Calculated properties

formula	symmetry	system	method	result	experiment
intermetallic CrIr2Ag	No. 194	-	DFT-r2SCAN	average volume per atom 14.5 Å³/atom	-
trisilicon tetranitride (Si3N4)	No. 164	-	DFT-r2SCAN	E_form -1.15 eV atom⁻¹	Si3N4 (β, P63): formation enthalpy -827.8 kJ/mol
beryllium manganese oxide Be4MnO5	No. 31	-	r2SCAN+U	E_form -2.76 eV atom⁻¹	-
Fe3CrO6	Ia-3	-	r2SCAN+U	highest magnetic moment on any atom 3.96 μ_B; saturation magnetisation μ_0M_s 0.00 T; ferromagnetic stabilization energy relative to the lowest competing magnetic order -95 meV per magnetic atom	-
HoCCl6	P-1	-	r2SCAN+rVV10	average volume per atom 27.0 Å³/atom	-
SrMg3In	P4/nmm	-	a learned potential, harmonic, on a structure that the potential relaxed and DFT didn't	wavenumber of the lowest-lying q = 0 optical phonon computed with an ML potential (negative for an unstable mode) 58 cm-1; highest Γ-point phonon frequency without LO-TO splitting (machine-learning potential) 248 cm-1; lowest cell-doubling zone-boundary phonon frequency (MLIP, imaginary modes shown as negative) 33 cm-1; largest imaginary phonon frequency from a machine-learning potential (given as negative, 0 if none) 0 cm-1; MLIP maximum phonon frequency 260 cm-1; mean phonon frequency ⟨ω⟩ (MLIP) 142 cm-1	-
tantalum manganese boride TaMn2B4	No. 71	(001) surface	DFT-r2SCAN	work function 3.40 eV	-
aluminium orthophosphate (AlPO4)	No. 82	-	DFT-r2SCAN	average volume per atom 15.4 Å³/atom	volume 12.94 Å³/atom (diffraction)